vdW-DF3-opt2 run on MgAgAs-type HfNiSn finished: shear modulus of a randomly oriented polycrystal = 80.2 GPa, effective isotropic Young modulus Y = 201 GPa, polycrystalline Poisson's ratio ν = 0.252, C11 = 252 GPa, C12 = 76.1 GPa, C13 = 76.1 GPa [measured: shear modulus = 65.9 GPa (half-Heusler, isotropic polycrystal, printed as c44, RUS), Young's modulus = 161.1 GPa (half-Heusler, polycrystal, hot-pressed, RUS), Poisson's ratio = 0.223 (half-Heusler, polycrystal, hot-pressed)]
BLYP run on NaInTe2 in I4/mcm finished: a-axis length = 8.737 angstrom, c-axis length = 7.496 angstrom [measured: a = 8.33 Å]